Calculated properties

Ti3C2Si (No. 194)
functional: AM05
electronic density of states near the Fermi level (within about 0.4 eV): 0.303 states/eV per atom

Cd2Zn2SeTe3 (No. 156)
functional: r2SCAN+D3(BJ)-ATM
calculated widest DOS gap near the Fermi level EF: 0.649 eV
calculated energy of the lowest unoccupied state relative to the highest occupied state: 0.649 eV

MgHg2Te3 (No. 9), (010) surface plane, thickness t = 6.9 Å
functional: DFT (PBEsol)
valence band maximum below the vacuum level: 5.05 eV

Au3Ag9Sn4 (P3m1), Pd substituting for Ag (site 4 of 9), 11.1% Pd
functional: HSE03+SOC
electronic density of states near the Fermi level (within about 0.4 eV): 0.281 states/eV per atom

scandium monoxide (No. 194), point defect F(O), sublattice concentration 1/18
functional: r2SCAN meta-GGA
cell length a: 3.114 Å
c-axis length: 5.356 Å
mean distance between the dopant and its 6 nearest neighbours: 2.323 Å
relative change in volume per atom: 0.754 %

Y2GeCl2 (No. 164), isolated sheet, layer number N = 1
functional: r2SCAN+rVV10
cleavage energy: 0.21 J m-2

BaSrPtGe (No. 160)
functional: DFT (PBEsol)
elastic stiffness c13: 5.93 GPa
elastic stiffness c33: 20.95 GPa
elastic stiffness c44: 2.52 GPa
Poisson's ratio (Voigt–Reuss–Hill average): 0.321

Sc4CoZnGa2 (No. 166), point defect Ga(Sc)[0] (14-fold site), 32 atoms per supercell
functional: r2SCAN meta-GGA
electronic density of states near the Fermi level (within about 0.4 eV): 0.454 states/eV per atom
degree of spin polarisation around EF: -1.77 %
total spin magnetic moment of the cell: 2.671 μB
maximum atom-resolved spin moment: 1.721 μB

SrPt3Ga2 (No. 191), point defect Ga(Pt)[0], 36 atoms per supercell
functional: r2SCAN meta-GGA
electronic density of states near the Fermi level (within about 0.4 eV): 0.317 states/eV per atom

ordered PtS0.75Se1.25 (No. 8), isolated sheet, 2 ML
functional: optB88-vdW
calculated lowest direct bandgap: 0.962 eV

Ga2AlB5N8 (No. 160), point defect As(N) (site 7 of 8), As doping level: 12.5%
functional: r2SCAN meta-GGA
cell length a: 2.908 Å
c-axis length: 57.39 Å
mean distance between the dopant and its 4 nearest neighbours: 1.949 Å
relative change in volume per atom: 12.63 %

NbMoCoAl9 (P312), neutral Al vacancy (site 3 of 4), 36-atom cell
functional: DFT (PBEsol)
electronic density of states near the Fermi level (within about 0.4 eV): 0.618 states/eV per atom
degree of spin polarisation around EF: -3.09 %
total spin magnetic moment of the cell: 1.596 μB
maximum atom-resolved spin moment: 0.695 μB

La2Pd6Al (No. 166)
functional: r2SCAN-L
remark: doubtful: it includes the strain energy of another functional's geometry
E_form: -0.86 eV per atom

Nb3WPt2Al6 (R3m)
functional: DFT (PBEsol)
incompressibility: 187 GPa

NaBiHf2O6 (No. 12), vanadium dopant on a Hf site, sublattice concentration 1/6
functional: DFT (PBEsol)
substitution energy: 2.54 eV

FeIr3 (No. 221)
functional: AM05
remark: doubtful
electronic density of states near the Fermi level (within about 0.4 eV): 1.144 states/eV per atom
maximum atom-resolved spin moment: 0.000 μB

Ba3YHf2O9 (No. 164), point defect v(Ba)[0] (site 1 of 2), 30 atoms per supercell
functional: r2SCAN meta-GGA
mean radial displacement of the defect's first coordination shell (positive outward): 0.065 Å
greatest distance moved by any host atom: 0.131 Å

CrTi2ZrN4 (No. 139), point defect v(Zr)[0], 32 atoms per supercell
functional: DFT (PBEsol)
electronic density of states near the Fermi level (within about 0.4 eV): 0.373 states/eV per atom
degree of spin polarisation around EF: 6.70 %
maximum atom-resolved spin moment: 2.117 μB

Cd5Zn2S6Se (R3m), neutral Zn-on-Cd antisite (site 3 of 5), 42-atom cell, from the pure elements
functional: r2SCAN meta-GGA
formation energy: -0.30 eV

Sr2Au2PAs (No. 187), point defect v(Au)[0] (next to 3 P), 24 atoms per supercell
functional: HSE06 hybrid DFT
calculated energy of the lowest unoccupied state relative to the highest occupied state: 0.000 eV

BaSr2Sc2O6 (No. 139)
functional: HSE06 hybrid DFT
mean atomic volume: 15.7 Å^3/atom

KIrTe2 (No. 12)
functional: LAK
remark: doubtful
electron effective mass: 0.27 mₑ

ferroelectric LiTaO3 (R3c)
functional: DD-RSH-CAM
calculated widest DOS gap near the Fermi level EF: 6.649 eV
calculated energy of the lowest unoccupied state relative to the highest occupied state: 6.649 eV
experiment: band gap 4.71 eV (UV absorption edge)

TaV2Ni6Zn3 (Cmmm)
functional: WC
electronic density of states near the Fermi level (within about 0.4 eV): 0.659 states/eV per atom